MnTe₂ in C2/m, No. 12 was studied in r2SCAN+rVV10, where its density of states within about 0.4 eV of the Fermi energy equals 0.378 states/eV per atom, its spin polarization near EF equals 61.66 % and its largest on-site spin moment equals 3.570 μB. Experiment gives MnTe2 (Pa-3) an ordered moment of 4.28 μB (for Mn, at 4 K). MoSn3S8 in P3m1 was studied in DFT-LDA, where its density of states within about 0.4 eV of the Fermi energy equals 0.230 states/eV per atom. SrCaMgSi7 in P-4m2 was studied in DFT (PBEsol) (remark: doubtful), where its density of states within about 0.4 eV of the Fermi energy equals 0.324 states/eV per atom. In2B4PSb5 in P3m1 (+1.5% biaxial strain in the (0001) plane) was studied in DFT (PBEsol), where its density of states within about 0.4 eV of the Fermi energy equals 0.343 states/eV per atom. CrWB₈ in Pmn2₁, No. 31 (at 4 GPa) was studied in DFT (PBEsol), where its density of states within about 0.4 eV of the Fermi energy equals 0.115 states/eV per atom. Hf₄ZrSTe₉ in Cm, No. 8 was studied in optB88-vdW, where its density of states within about 0.4 eV of the Fermi energy equals 0.268 states/eV per atom. SnPt₃Te₈ in P2/m, No. 10 (-4.5% biaxial strain in the (010) plane) was studied in SCAN, where its density of states within about 0.4 eV of the Fermi energy equals 0.340 states/eV per atom. Within MS1, Sc₄AsTeSe₃ in P1, No. 1 (P1 order) is found to have a density of states within about 0.4 eV of the Fermi energy of 0.333 states/eV per atom. HfMo₃Ti₂N₆ in P3m1, No. 156 was studied in r2SCAN meta-GGA, where its density of states within about 0.4 eV of the Fermi energy equals 0.416 states/eV per atom. Sc4Rh8Zn2AlGa in I4/mmm was studied in r2SCAN meta-GGA, where its density of states within about 0.4 eV of the Fermi energy equals 0.297 states/eV per atom. Within DFT (PBEsol), PbTa₇O₉ in P4/mmm, No. 123 is found to have a density of states within about 0.4 eV of the Fermi energy of 0.249 states/eV per atom, a G_Hill of 122.7 GPa, an isotropic Young's modulus in the Voigt–Reuss–Hill (VRH) scheme of 313.5 GPa, a C11 of 539.0 GPa, a C12 of 110.8 GPa and a C13 of 114.2 GPa. Fe₁₄CoNi in I4/mmm, No. 139 was studied in SCAN+rVV10, where its density of states within about 0.4 eV of the Fermi energy equals 0.568 states/eV per atom, its spin polarization near EF equals -30.48 % and its largest on-site spin moment equals 2.669 μB. Zr₃S₂Se₂Te₂ in P3̄m1, No. 164 (P-3m1 order with 0% unlike pairs) was studied in TM, where its density of states within about 0.4 eV of the Fermi energy equals 0.260 states/eV per atom. Within r2SCAN meta-GGA, RuCo₂Ni₂Si₁₀ in R3m, No. 160 (+1.2% uniaxial strain along [0001]) is found to have a density of states within about 0.4 eV of the Fermi energy of 0.243 states/eV per atom, an E_strain of 1.350 meV atom⁻¹ and a longitudinal stress in uniaxial tension (+) or compression (−) of 2.999 GPa. orthorhombic Ni₂Si (+2% uniaxial strain along [010]) was studied in SCAN+rVV10, where its density of states within about 0.4 eV of the Fermi energy equals 0.405 states/eV per atom. Within DFT (PBEsol), Sr₃MnFeO₇ in Cmmm, No. 65 is found to have a density of states within about 0.4 eV of the Fermi energy of 0.282 states/eV per atom, a spin polarization near EF of 10.02 %, a G_Hill of 81.55 GPa, an isotropic Young's modulus in the Voigt–Reuss–Hill (VRH) scheme of 205.7 GPa, a largest on-site spin moment of 2.741 μB and an energy relative to the I4mm ordering of 5.769 meV atom⁻¹. ordered Hf₀.₅Zr₀.₅Ga in C2, No. 5 was studied in r2SCAN meta-GGA, where its density of states within about 0.4 eV of the Fermi energy equals 0.538 states/eV per atom. Within BEEF-vdW, MnFePtCo in Imm2 (-3.6% uniaxial strain along [100], other dimensions held) is found to have a density of states within about 0.4 eV of the Fermi energy of 1.237 states/eV per atom and a largest on-site spin moment of 2.537 μB. Within r2SCAN meta-GGA, Hf₂TiPd₂Ni₂P₄ in Pm, No. 6 (at 8 GPa) is found to have a density of states within about 0.4 eV of the Fermi energy of 0.277 states/eV per atom. C₈H₆N₂O₂Te₄ in P1̄, No. 2 (at 1.5 GPa) was studied in BEEF-vdW, where its density of states within about 0.4 eV of the Fermi energy equals 0.090 states/eV per atom. Within revTPSS, Ag₆BiSbO₈ in R3, No. 146 is found to have a density of states within about 0.4 eV of the Fermi energy of 0.378 states/eV per atom. Ta₃WTi₂C₆ in P3̄m1, No. 164 was studied in WC, where its density of states within about 0.4 eV of the Fermi energy equals 0.332 states/eV per atom. Within r2SCAN meta-GGA, Mn₂Ga₃ in P3̄m1, No. 164 (no spin) is found to have a density of states within about 0.4 eV of the Fermi energy of 1.222 states/eV per atom. Within r2SCAN+SOC, Mg₂Sc₂Pd₃Pt₉ in Cm, No. 8 (Cm order with 42% unlike pairs) is found to have a density of states within about 0.4 eV of the Fermi energy of 0.743 states/eV per atom.